{"compound": "RhPdZnGe", "space_group": "P4mm", "method": "DFT-HSE06", "electronic density of states near the Fermi level (within about 0.2 eV) [states/eV per atom]": 0.374, "average vF [10⁵ m/s]": 4.821}
{"compound": "CsGaBr3", "space_group": "C2/m", "method": "DFT-r2SCAN", "computed lowest direct bandgap [eV]": 3.454}
{"compound": "LaAu2ZnGa2", "space_group": "P-3m1", "method": "DFT-PBEsol", "ρ(300 K) [uOhm cm]": 35.0}
{"compound": "YAgTe2", "space_group": "P-3m1", "method": "WC", "electron effective mass m* [m₀]": 0.48}
{"compound": "In3Al2GaSb6", "space_group": "C2/m", "method": "BLYP", "electronic density of states near the Fermi level (within about 0.4 eV) [states/eV per atom]": 0.652}
{"compound": "LaPdIn2", "space_group": "Cmcm", "method": "SOGGA", "heat of formation [eV per atom]": -0.70}
{"compound": "Pb5S2Se3", "space_group": "I4/mmm", "method": "DFT-HSE06", "electron effective mass m* [m₀]": 0.16}
{"compound": "Hf8Rh2AgAu", "space_group": "I4/mmm", "system": "-3% biaxial strain in the (110) plane", "method": "r2SCAN+SOC", "electronic density of states near the Fermi level (within about 0.4 eV) [states/eV per atom]": 0.567}
{"compound": "TaSnSSe3", "space_group": "P3m1", "method": "rVV10", "heat of formation [eV per atom]": -0.54}
{"compound": "Pb6S3SeTe2", "space_group": "C2/m", "system": "+3.6% shear strain between [010] and [100]", "method": "PET-OMat-S (machine-learned potential)", "remark": "without LO-TO splitting", "top zone-centre optical mode [cm^-1]": 183}
{"compound": "FeGaSi", "space_group": "F-43m", "system": "on the lattice of FeGaGe", "method": "HSEsol", "computed E_gap [eV]": 0.00}
{"compound": "CoPtCu10", "space_group": "C2/m", "method": "vdW-DF-cx", "remark": "doubtful: it includes the strain energy of another functional's geometry", "heat of formation [eV per atom]": 0.02}
{"compound": "Re2CoGa", "space_group": "F-43m", "method": "WC", "electronic density of states near the Fermi level (within about 0.2 eV) [states/eV per atom]": 0.488, "average vF [10⁵ m/s]": 2.984, "spin polarisation in the vicinity of the Fermi level [%]": 8.83, "largest single-site spin moment (m_max) [μ_B]": 1.283}
{"compound": "Pt8NiPd", "space_group": "P4/m", "system": "-1.6% biaxial strain in the (001) plane", "method": "DFT-r2SCAN", "remark": "doubtful: the cells may be in different spin or electronic states, so their differences needn't come from the stated change; without LO-TO splitting", "top zone-centre optical mode [cm^-1]": 209}
{"compound": "HgHfPd", "space_group": "P4/nmm", "method": "DFT-PBEsol", "C33 [GPa]": 127.8, "C44 [GPa]": 36.07, "Voigt-Reuss-Hill Poisson ratio ν_VRH": 0.354, "polycrystalline longitudinal elastic wave velocity vl [km s⁻¹]": 3.350, "isotropic aggregate VS [km s⁻¹]": 1.593, "θD from elastic constants [K]": 201.0}
{"compound": "Sr2Cu2In", "space_group": "Immm", "method": "DFT-r2SCAN", "frequency of the lowest Γ-point optical mode (negative values denote imaginary frequencies) [cm^-1]": 91.87}
{"compound": "cinnabar (HgS)", "space_group": "P3221", "system": "+1% biaxial strain in the (0001) plane", "observed": "unstrained HgS (P3221): band gap 2.0 eV", "method": "rev-vdW-DF2", "remark": "doubtful: two programs disagree under rev-vdW-DF2", "computed lowest direct bandgap [eV]": 1.399}
{"compound": "YSc2Al2N5", "space_group": "I4/mmm", "method": "DFT-r2SCAN", "heat of formation [eV per atom]": -1.56}
{"compound": "MgZnCdS3", "space_group": "P1", "method": "DFT-r2SCAN", "remark": "without LO-TO splitting", "top zone-centre optical mode [cm^-1]": 354}
{"compound": "Pd5Pt", "space_group": "P4/mmm", "method": "PET-OMAD-S (machine-learned potential)", "frequency of the lowest Γ-point optical mode (negative values denote imaginary frequencies) [cm^-1]": 61.71}
{"compound": "Na2Te5", "space_group": "C2/m", "method": "SevenNet-l3i5 (machine-learned potential)", "remark": "without LO-TO splitting", "top zone-centre optical mode [cm^-1]": 136}
{"compound": "TaTiN2", "space_group": "P321", "method": "HSEsol+SOC", "electronic density of states near the Fermi level (within about 0.4 eV) [states/eV per atom]": 0.253}
{"compound": "MgYIr2Ga2", "space_group": "P-3m1", "system": "+2% biaxial strain in the (0001) plane, other dimensions held", "method": "LDA+SOC", "electronic density of states near the Fermi level (within about 0.2 eV) [states/eV per atom]": 0.330}
{"compound": "Sr2YAgSe4", "space_group": "P2/m", "system": "at 4 GPa", "method": "DFT-PBEsol", "frequency of the lowest Γ-point optical mode (negative values denote imaginary frequencies) [cm^-1]": 16.84}